DFT-r2SCAN predicts that the Ru-Ir compound Ru2Ir5 (#166) has a net moment of 0.00 μB per atom.

DFT-r2SCAN predicts that Ti6AlC4 (Cmcm) has an energy of formation of -0.84 eV per atom.

r2SCAN+U gives MgMo2O2(PO4)2 (#1) a largest atomic moment of 1.46 μB, a magnetisation of 0.00 T and a lead of parallel spins over the best other order of -1 meV per magnetic atom.

DFT-HSE06 predicts that RaCaTi2O6 (radium calcium titanium oxide) (#123) has a complexity factor of the electrons in HSE06 of 4.1, an electron mass in HSE06, in the lightest direction of 0.71 mₑ, an electron mass in HSE06, in the heaviest direction of 0.73 mₑ, a least vertical distance from the electrons' band to the next, near its edge, in HSE06 of 0.00 eV, an assured complexity factor of the electrons in HSE06 of 4.1 and an assured density-of-states mass of the electrons in HSE06 of 1.83 mₑ.

G0W0 from r2SCAN, with the vacuum from r2SCAN predicts that the (010) surface of GaAlN2 (Pmc21) has an ionisation energy by G0W0 of 7.39 eV and an electron affinity by G0W0 of 2.53 eV.

Experiment gives Nb0.75Mo0.25 (alloy, Im-3m) a bulk modulus of 188.8 GPa (298 K, ultrasonic pulse superposition). DFT-r2SCAN predicts that Nb3Mo (Fm-3m) has a bulk modulus of 197 GPa.

DFT-r2SCAN gives a (013)-oriented surface of Ti-Cu-Al compound TiCuAl (#38) a surface energy of 1.99 J/m².

DFT-r2SCAN gives the (010) surface of La2Sc2O5 (Imma) an adsorption energy of whole CH4 in r2SCAN of -0.22 eV.

DFT-HSE06 gives Pb8Ti7SnO32 (lead titanium tin oxide) (#42) an energy of formation of -1.81 eV per atom.

In the lab, PtSe2 (1T, P-3m1) shows a band gap of 0.62 eV (film, bilayer, scanning tunneling spectroscopy). DD-r2SCANH with spin-orbit coupling gives PtSe2 (platinum selenide) (#166) a calculated band gap of 0.74 eV.

DFT-r2SCAN gives a (301)-oriented surface of CaCu3Ir4O12 (calcium copper iridium oxide) (#204) a surface energy of 1.45 J/m².

DFT-PBEsol gives Ba16Hf7RuO32 (P4/mmm) a shear modulus of 60 GPa and a Young's modulus of 155 GPa.

DFT-r2SCAN predicts that the (101) surface of Zr6Co2N (C2/m) has a surface energy of 1.82 J/m².

DFT-r2SCAN gives NaCaTiTaO6 (#7) a net moment of 0.00 μB per atom.

DFT-r2SCAN gives Co3Al3Si (cobalt aluminum silicide) (#166) a largest atomic moment of 0.51 μB, a magnetisation of 0.19 T, a size of the spin polarisation at Fermi level of 20 % and a lead of parallel spins over the best other order of 12 meV per magnetic atom.

DFT-r2SCAN gives a (100)-oriented surface of Hf-Zn compound HfZn (#221) a surface energy of 2.10 J/m².